Calculations on trigonal Ti₂Pt₃S₄Se₆ (space group P3m1, No. 156) (at 2 GPa) with mBEEF yield a DOS within ~0.4 eV of E_F of 0.289 states/eV per atom.
With rMS-RPBEl, we obtain for Ru2VO6 (space group Cmmm) a DOS within ~0.4 eV of E_F of 0.486 states/eV per atom.
Calculations on orthorhombic In₂BiS₄ (space group Imma, No. 74) (+1.5% uniaxial strain along [010]) with MS-PBEl (remark: doubtful: the average over energy may be far from the value at the Fermi level itself, and can even change the other way) yield a DOS within ~0.4 eV of E_F of 0.251 states/eV per atom.
Calculations on triclinic La₄Y₂Ge₃Se₃ (space group P1̄, No. 2) with DFT (r2SCAN) yield a DOS within ~0.4 eV of E_F of 0.321 states/eV per atom and a ΔE relative to the C2/m configuration of 0.249 meV/atom.
Calculations on cubic PtAsS (space group P2₁3, No. 198) (on the lattice of PtSbS) with BEEF-vdW yield a DOS within ~0.4 eV of E_F of 0.491 states/eV per atom.
With r2SCAN+rVV10, we obtain for orthorhombic NbNi₅Mo₆ (space group Immm, No. 71) a DOS within ~0.4 eV of E_F of 1.137 states/eV per atom.
With LAK, we obtain for orthorhombic Be₈HfTa₃ (space group Fmmm, No. 69) a DOS within ~0.4 eV of E_F of 0.311 states/eV per atom.
With vdW-DF2, we obtain for Zr3CoSi3 (space group C2/m) a DOS within ~0.4 eV of E_F of 0.561 states/eV per atom.
With r2SCAN+rVV10, we obtain for tetragonal CrAu₂ (space group I4/mmm, No. 139) (+2.4% uniaxial strain along [001], other dimensions held) a DOS within ~0.4 eV of E_F of 0.502 states/eV per atom, a largest local magnetic moment (spin contribution) of 3.802 μ_B, an orbital part of the moment on the most strongly magnetic element of -0.040 μ_B, a strain energy of 6.656 meV/atom and a σ_uniaxial (tensile > 0) of 5.171 GPa.
Calculations on orthorhombic La₂NiO₄ (space group Cmce, No. 64) with N12 yield a DOS within ~0.4 eV of E_F of 0.253 states/eV per atom, an electron spin polarization in an energy window around E_F of -43.22 % and a largest local magnetic moment (spin contribution) of 0.403 μ_B. In the lab, it shows an ordered moment of 1.7 μB (for Ni, roughly, by neutron diffraction).
With vdW-DF-cx, we obtain for tetragonal LaCoGe (space group P4/nmm, No. 129) (spins alternating (100) planes) a DOS within ~0.4 eV of E_F of 0.889 states/eV per atom and a largest local magnetic moment (spin contribution) of 0.000 μ_B.
With DFT-LDA, we obtain for orthorhombic Pt₂NiZn (space group Pmmm, No. 47) (spins ferromagnetic) a DOS within ~0.4 eV of E_F of 1.109 states/eV per atom, an electron spin polarization in an energy window around E_F of -38.75 % and a largest local magnetic moment (spin contribution) of 0.619 μ_B.
With DFT (r2SCAN), we obtain for tetragonal ordered Sr₂Ir₂GaSi₀.₅Ge₀.₅ (space group I4mm, No. 107) (+2.4% uniaxial strain along [100]) a DOS within ~0.4 eV of E_F of 0.447 states/eV per atom, a strain energy of 6.085 meV/atom and a σ_uniaxial (tensile > 0) of 3.451 GPa.
Calculations on orthorhombic Ta₄IrAu₃Al₄ (space group Amm2, No. 38) (at 10 GPa) with TASK yield a DOS within ~0.4 eV of E_F of 0.429 states/eV per atom.
Calculations on tetragonal ZrPt₂In (space group P4₂/mmc, No. 131) with DFT (r2SCAN) yield a DOS within ~0.4 eV of E_F of 0.579 states/eV per atom and a ΔE relative to the Fm3̄m configuration of 115.0 meV/atom.
With DFT (PBEsol), we obtain for U2RuGa8 (space group P4/mmm) (remark: not the ground state) a DOS within ~0.4 eV of E_F of 1.163 states/eV per atom and an electron spin polarization in an energy window around E_F of 34.17 %.